* disilicon dinitride oxide (No. 36), at p = 12 GPa: GW (G0W0 from PBE) calculated lowest direct bandgap 8.128 eV
* LiZnPS4 (I-4): HSE06@PBE calculated lowest direct bandgap 4.260 eV
* SrMg₂N₂ (No. 164), +1.6% (0001) biaxial strain: HSE06+D3(BJ) calculated lowest direct bandgap 2.826 eV
* half-Heusler NbRuSb: GW (G0W0 from PBE) calculated lowest direct bandgap 1.890 eV
* InAl₂P₃ (No. 44): SCAN calculated lowest direct bandgap 1.968 eV
* AlBNP (R3m), +1.5% shear strain between [1-100] and [0001]: PBE+D3 calculated lowest direct bandgap 1.653 eV
* α-Ga2O3 (R-3c), at 12 GPa: HSE06@PBE calculated lowest direct bandgap 5.202 eV; vs observed: Ga2O3 (corundum, R-3c) at ambient pressure: smallest direct gap 5.32 eV
* Be2C (Fm-3m), +0.8% uniaxial strain along [111]: DFT-HSE06 calculated lowest direct bandgap 4.998 eV
* cubic potassium bismuthide: DFT-PBEsol calculated lowest direct bandgap 0.251 eV
* Al₂PSb (No. 115), +2.4% strain applied along the [110] axis: DFT-PBEsol calculated lowest direct bandgap 0.454 eV
* AlH3 (R-3c): mBJ calculated lowest direct bandgap 4.260 eV; vs observed: optical gap 3.72 eV (powder, UV-vis diffuse reflectance absorption edge)
* zincblende indium phosphide: DFT-PBEsol calculated lowest direct bandgap 0.558 eV; vs observed: band gap 1.35 eV (cubic (-43m))
* CdZn₃Se₄ (No. 8): DFT-PBEsol calculated lowest direct bandgap 0.930 eV; vs observed: CdZn3Se4 (alloy, F-43m): band gap 2.46 eV (film, 15 K, photoluminescence)
* BAlN₂ (No. 166): PBE0@PBE calculated lowest direct bandgap 5.502 eV
* tetragonal platinum(II) sulfide, +0.5% strain applied along the [001] axis: DFT-HSE06 calculated lowest direct bandgap 1.801 eV; vs observed: unstrained PtS (tetragonal, B17, P42/mmc): optical gap 0.8 eV (polycrystal)
* antifluorite potassium telluride, +2% biaxial (001) strain at constant perpendicular cell length: PBE+D3 calculated lowest direct bandgap 2.148 eV